FeB (space group Cmcm), +1.2% biaxial strain in the (001) plane by hybrid DFT (HSE06) → computed E$_{g}$ 0.00 eV; vs measured: unstrained FeB (Pnma): band gap = 0 eV (a metal, no gap)
CsCuGe2 (space group P42/mmc) by DFT-PBEsol (remark: doubtful: it relaxed to a cell whose proportions differ from the given one's by over 8%) → computed E$_{g}$ 0.43 eV
Fr$_{2}$PI$_{5}$ (space group I4mm) by hybrid DFT (HSE06) → computed E$_{g}$ 2.61 eV
ordered In$_{0.25}$Al$_{0.75}$P (space group P-43m) by DFT (r2SCAN) → computed E$_{g}$ 2.06 eV
IrCu$_{4}$Al$_{3}$ (space group P3m1) by hybrid DFT (HSE06) → computed E$_{g}$ 0.00 eV
KNaCu$_{2}$Se$_{2}$ (space group P-3m1) by DD-r²SCANH → computed E$_{g}$ 1.40 eV
LaSe$_{2}$ (space group Immm) by optB88-vdW → computed E$_{g}$ 0.76 eV; vs measured: LaSe2 (P21/c): band gap = 1.06 eV (film, optical transmission)
Ca2MgN6C6O6 (space group R-3) by DFT (LDA) → computed E$_{g}$ 4.18 eV
ordered Ge$_{0.5}$Si$_{0.5}$C (space group P-4m2), +3% biaxial (001) strain at constant perpendicular cell length by RS-DDH → computed E$_{g}$ 2.47 eV
ZnO (space group I4cm), -4.5% biaxial strain in the (110) plane by DD-r²SCANH → computed E$_{g}$ 3.35 eV; vs measured: unstrained ZnO (P63mc): band gap = 3.37 eV (powder, 10 K, photoluminescence)
ScAl$_{3}$GeO$_{8}$ (space group Cm) by DFT-PBEsol → computed E$_{g}$ 3.50 eV
BaSnZr$_{2}$O$_{6}$ (space group Imm2) by HSE12 → computed E$_{g}$ 3.96 eV
CaInAlTe4 (space group P4/nbm) by r²SCAN+D4 → computed E$_{g}$ 0.86 eV
SrRu$_{2}$GeP (space group I4mm) by r²SCAN+SOC → computed E$_{g}$ 0.00 eV
La2Y2O4TeSe (space group Amm2), -2% biaxial strain in the (001) plane by LC-ωPBE → computed E$_{g}$ 7.40 eV
InSe (space group Pnnm) by SG4 (remark: doubtful: it relaxed to a cell whose proportions differ from the given one's by over 8%) → computed E$_{g}$ 0.07 eV; vs measured: InSe (γ, R3m): band gap = 1.25 eV (single crystal, 298 K, PL peak energy, exfoliated multilayer flake about 20 nm thick, photoluminescence)
ZrRuSn (space group P-62m) by optB86b-vdW → computed E$_{g}$ 0.00 eV
AlBP2 (space group R3m) by N12-SX → computed E$_{g}$ 1.40 eV
Ag2VPO6 (space group C2/m) by hybrid DFT (HSE06) → computed E$_{g}$ 3.26 eV
Ta$_{2}$MoN$_{3}$ (space group R32) by HISS → computed E$_{g}$ 0.00 eV
MgNb$_{2}$Ni$_{3}$ (space group P4/mmm), +1.6% biaxial (001) strain at constant perpendicular cell length by hybrid DFT (HSE06) → computed E$_{g}$ 0.00 eV
β-WB by hybrid DFT (HSE06) → computed E$_{g}$ 0.00 eV; vs measured: band gap = 0 eV (a metal, no gap)
powellite (CaMoO$_{4}$) by r²SCAN0 → computed E$_{g}$ 6.12 eV; vs measured: band gap = 3.79 eV (tetragonal scheelite, powder, UV-vis diffuse reflectance)
Sb$_{2}$Te$_{3}$ (space group C2/m) by r²SCAN+D3(BJ) → computed E$_{g}$ 0.37 eV; vs measured: Sb2Te3 (rhombohedral tetradymite-type, R-3m): band gap = 0.26 eV (4.2 K, tunnelling spectroscopy)